[LAK] Hf3ZrMoWN6 (R3): DOS near E_F (about ±0.4 eV) = 0.386 states/eV per atom
[DFT (PBE)] Chevrel phase Mo6CaS8: volume = 18.7 Å³ per atom
[DFT-LDA] Li8WO6 (R-3): formation enthalpy = -2.14 eV per atom
[MACE-MPA-0 (machine-learned potential)] Y3Ga2N5 (R-3m): volume = 12.8 Å³ per atom
[HSE06@PBE] Ga3PAs2 (P3m1), 33% unlike-species pairs, P3m1 ordering: calculated band gap = 1.45 eV
[DFT (PBE)] ZrTiSi2 (P2_1/m), -0.8% isotropic strain within the (001) plane: volume = 16.3 Å³ per atom
[DFT-LDA] chalcopyrite AgInS2 (I-42d): volume = 23.3 Å³ per atom [experiment: volume 24.16 Å³/atom (diffraction)]
[DFT (PBE)] Zr2Si3C3Sn2 (P3m1), at 6 GPa: calculated band gap = 0.00 eV
[PBE+U] LiTlCr4O9 (C2/m): largest local magnetic moment (spin contribution) = 2.840 μ_B
[rev-vdW-DF2] GeSi2N4 (R3m): volume = 9.0 Å³ per atom
[MACE-MPA-0 (machine-learned potential)] SnSi2O6 (C2): volume = 14.9 Å³ per atom
[DFT (PBE)] TiVGeSi3 (C2), uniaxial [001] strain of +1.6%: volume = 14.1 Å³ per atom
[DFT (PBE)] CdNiTe2 (R-3m): DOS near E_F (about ±0.2 eV) = 0.538 states/eV per atom, mean magnitude of the group velocity on the Fermi surface = 6.129 10⁵ m/s
[TPSS] Co2NiSi6 (P-3m1): DOS near E_F (about ±0.2 eV) = 0.219 states/eV per atom
[DFT (PBE)] Hf3ZrN4 (Pm-3m): volume = 11.8 Å³ per atom
[DFT (r2SCAN)] InSn (Pm-3m) (remark: doubtful: it includes the strain energy of another functional's geometry): formation enthalpy = 0.14 eV per atom